Simulation summary

Al2InNP2 (Imm2, orthorhombic); HSE06; computed band gap: 1.73 eV
chalcostibite copper antimony disulphide, +1.5% uniaxial strain along [100]; HSE06; computed lowest direct bandgap: 1.611 eV; vs lab value: unstrained CuSbS2 (Pnma): smallest direct gap 1.45 eV (powder, diffuse reflectance)
BiTeCl (P63mc); rev-vdW-DF2; cell volume per atom: 33.0 A^3/atom
rock-salt tantalum monocarbide (Fm-3m, cubic); PET-OMAD-S (machine-learned potential); cell volume per atom: 10.9 A^3/atom; vs lab value: volume 11.04 Å³/atom (diffraction)
ordered In0.25Ga0.75Sb (R3m, rhombohedral); r2SCAN; frequency of the lowest Γ-point optical mode (negative values denote imaginary frequencies): 32.72 cm⁻¹; orientation-averaged phonon thermal conductivity at 300 K: 14.98 W m-1 K-1; lattice contribution to the thermal conductivity normal to the c axis at 300 K: 16.42 W m-1 K-1; mean κ_lat of the monoisotopic crystal at T = 300 K: 15.20 W m-1 K-1
Cs2Sb2Sn (Ibam, orthorhombic); LDA; cell volume per atom: 44.1 A^3/atom
SrCaAuAs (F-43m); N12-SX; computed band gap: 0.60 eV
LaNaSSe (C2/m, monoclinic); r2SCAN; hole effective mass mh* harmonically averaged over directions: 0.861 m_e; highest Γ-point phonon frequency of the simulation cell: 230.0 cm⁻¹; NaLaSe2–NaLaS2 mixing energy (R-3m endmembers as reference): 5.726 meV atom⁻¹
AsCuNi (P4/nmm, tetragonal); r2SCAN; formation energy per atom: -0.14 eV/atom
ordered AgAl0.5Ga0.5SeTe (C2, monoclinic); PET-MAD-S 1.6 (machine-learned potential); formation energy per atom: -0.51 eV/atom
ordered Mg0.6Zn0.4Se (I-4m2, tetragonal), +3% uniaxial strain along [110]; PBEsol (remark: without LO-TO splitting); ω_max(Γ): 333 cm⁻¹
ordered VSe1.25S0.75 (Cm, monoclinic); HSE06+D3(BJ) (remark: doubtful: the cell isn't fully relaxed); N(E) within ~0.4 eV of EF: 0.157 states/eV per atom; spin polarization near the Fermi level: 49.90 %; maximum local spin moment: 1.297 μ_B
PtB (I41/amd); r2SCAN+SOC; cell volume per atom: 10.8 A^3/atom; vs lab value: PtB (P63/mmc): volume 9.91 Å³/atom (diffraction)
CuRh2Ti3 (P4/mmm, tetragonal); HSE06; cell volume per atom: 14.5 A^3/atom
AlBCd4Ir4 (C2/m, monoclinic); r2SCAN (remark: without LO-TO splitting); ω_max(Γ): 692 cm⁻¹
SrMoF6 (I4/m), -2% uniaxial strain along [110]; PBEsol; net magnetization: 0.25 μB per atom
In4N3Sb (Pmm2); r2SCAN; formation energy per atom: 0.10 eV/atom
AlV4Zn5 (P1, triclinic); WC (remark: doubtful: it includes the strain energy of another functional's geometry); V2Al3–V2Zn3 mixing energy (C2/m endmembers as reference): -3.696 meV atom⁻¹
Cu4YZn2 (I4/mmm, tetragonal); GAM; formation energy per atom: -0.13 eV/atom
AlCaCl6In (P312, trigonal); r2SCAN (remark: doubtful); hole effective mass mh* harmonically averaged over directions: 0.798 m_e
HfTeH2 (R-3m); optB88-vdW; GH: 25.54 GPa; aggregate Young's modulus Y (VRH): 64.64 GPa; elastic modulus C11: 160.6 GPa; elastic modulus C12: 41.98 GPa; elastic modulus C13: 11.33 GPa; elastic modulus C33: 46.59 GPa
AsITe (P3m1, trigonal); LDA (remark: without LO-TO splitting); ω_max(Γ): 222 cm⁻¹
YZrIr2Al (I-4m2), +2.4% uniaxial strain along [001], other dimensions held; r2SCAN; frequency of the lowest Γ-point optical mode (negative values denote imaginary frequencies): 78.37 cm⁻¹
WMo (C2/m); MACE-MPA-0 (machine-learned potential); formation energy per atom: 0.00 eV/atom